crystal  space group  functional  remark  result  measured
ordered ZnS$_{0.25}$Te$_{0.75}$  No. 121  PET-MAD-S 1.6 (machine-learned potential)  -  elastic constant C$_{44}$ 35.39 GPa; Poisson's ratio (Voigt–Reuss–Hill average) 0.286; longitudinal wave velocity of the polycrystalline aggregate 4.007 km/s; aggregate shear-wave velocity V$_{S}$ 2.194 km/s; θ$_{D}$ from elastic constants 245.8 K  -
ordered Mg$_{0.5}$Hg$_{0.5}$Te  No. 156  PET-MAD-S 1.6 (machine-learned potential)  -  elastic constant C$_{44}$ 11.66 GPa; Poisson's ratio (Voigt–Reuss–Hill average) 0.335; longitudinal wave velocity of the polycrystalline aggregate 3.122 km/s; aggregate shear-wave velocity V$_{S}$ 1.555 km/s; θ$_{D}$ from elastic constants 159.3 K  -
Sc5RhAg4  P4/mmm  MACE-MPA-0 (machine-learned potential)  -  elastic constant C$_{44}$ 39.35 GPa; Poisson's ratio (Voigt–Reuss–Hill average) 0.318; longitudinal wave velocity of the polycrystalline aggregate 4.274 km/s; aggregate shear-wave velocity V$_{S}$ 2.208 km/s; θ$_{D}$ from elastic constants 272.8 K  -
MgCo$_{5}$Ga$_{4}$  No. 123  MACE-MPA-0 (machine-learned potential)  -  elastic constant C$_{44}$ 97.89 GPa; Poisson's ratio (Voigt–Reuss–Hill average) 0.295; longitudinal wave velocity of the polycrystalline aggregate 5.566 km/s; aggregate shear-wave velocity V$_{S}$ 2.999 km/s; θ$_{D}$ from elastic constants 431.5 K  -
Mg$_{3}$Rh$_{3}$In  No. 166  MACE-MPA-0 (machine-learned potential)  -  elastic constant C$_{44}$ 48.46 GPa; Poisson's ratio (Voigt–Reuss–Hill average) 0.263  -
Ba$_{4}$Mg$_{4}$Ag$_{4}$AlGa$_{3}$  No. 160  PET-OMAD-S (machine-learned potential)  -  elastic constant C$_{44}$ 7.33 GPa; frequency of the highest optical mode at Γ in the computed cell 296.9 cm⁻¹; ΔH$_{mix}$ relative to BaMgAgGa (R3m) and BaMgAgAl (R3m) 0.106 meV atom⁻¹; Poisson's ratio (Voigt–Reuss–Hill average) 0.312; longitudinal wave velocity of the polycrystalline aggregate 3.250 km/s; aggregate shear-wave velocity V$_{S}$ 1.700 km/s  -
CaMgGa$_{2}$Al  No. 119  PET-OMat-S (machine-learned potential)  -  elastic constant C$_{44}$ 37.76 GPa; Poisson's ratio (Voigt–Reuss–Hill average) 0.231; longitudinal wave velocity of the polycrystalline aggregate 5.129 km/s; aggregate shear-wave velocity V$_{S}$ 3.033 km/s; θ$_{D}$ from elastic constants 360.6 K  -
Co$_{3}$PtNi$_{2}$  No. 141  EAM (force field)  -  elastic constant C$_{44}$ 100.1 GPa; Poisson's ratio (Voigt–Reuss–Hill average) 0.350; longitudinal wave velocity of the polycrystalline aggregate 4.801 km/s; aggregate shear-wave velocity V$_{S}$ 2.303 km/s; θ$_{D}$ from elastic constants 342.3 K  -
BaAuNiSn$_{2}$  No. 129  DFT (PBEsol)  -  elastic constant C$_{44}$ 26.55 GPa; Poisson's ratio (Voigt–Reuss–Hill average) 0.334; longitudinal wave velocity of the polycrystalline aggregate 3.543 km/s; aggregate shear-wave velocity V$_{S}$ 1.768 km/s; θ$_{D}$ from elastic constants 207.4 K  -
HfIrRhSn  No. 119  DFT (PBEsol)  -  elastic constant C$_{44}$ 78.20 GPa; Poisson's ratio (Voigt–Reuss–Hill average) 0.337  -
YAgTe$_{2}$  No. 113  DFT (PBEsol)  -  elastic constant C$_{44}$ 29.14 GPa; Poisson's ratio (Voigt–Reuss–Hill average) 0.283; longitudinal wave velocity of the polycrystalline aggregate 3.392 km/s; aggregate shear-wave velocity V$_{S}$ 1.867 km/s; θ$_{D}$ from elastic constants 204.1 K  -
Nb$_{2}$Mn$_{3}$Ge  No. 166  r2SCAN meta-GGA  doubtful  elastic constant C$_{44}$ 93.74 GPa; Poisson's ratio (Voigt–Reuss–Hill average) 0.189  -
RhIn2  Fm-3m  DFT-LDA  -  elastic constant C$_{44}$ 33.42 GPa; Poisson's ratio (Voigt–Reuss–Hill average) 0.373; longitudinal wave velocity of the polycrystalline aggregate 4.214 km/s; aggregate shear-wave velocity V$_{S}$ 1.896 km/s; θ$_{D}$ from elastic constants 234.2 K  -
Ti$_{3}$InS$_{6}$  No. 148  MACE-MPA-0 (machine-learned potential)  -  elastic constant C$_{44}$ 8.68 GPa; Poisson's ratio (Voigt–Reuss–Hill average) 0.141; longitudinal wave velocity of the polycrystalline aggregate 3.792 km/s; aggregate shear-wave velocity V$_{S}$ 2.450 km/s; θ$_{D}$ from elastic constants 281.3 K  -
alpha-CuInSe$_{2}$  -  PET-OMat-S (machine-learned potential)  -  elastic constant C$_{44}$ 29.29 GPa; Poisson's ratio (Voigt–Reuss–Hill average) 0.332; longitudinal wave velocity of the polycrystalline aggregate 3.836 km/s; aggregate shear-wave velocity V$_{S}$ 1.926 km/s; θ$_{D}$ from elastic constants 218.9 K  Poisson's ratio 0.35 (polycrystal, 295 K, from pulse-echo speeds of sound), longitudinal speed of sound 3.77 km/s (diamond-like, literature experiment), transverse speed of sound 1.982 km/s (polycrystal, 295 K, ultrasonic pulse-echo), Debye temperature 221.9 K (chalcopyrite)
Ru4Pt  P63/mmc  SevenNet-l3i5 (machine-learned potential)  -  elastic constant C$_{44}$ 69.53 GPa; Poisson's ratio (Voigt–Reuss–Hill average) 0.388  -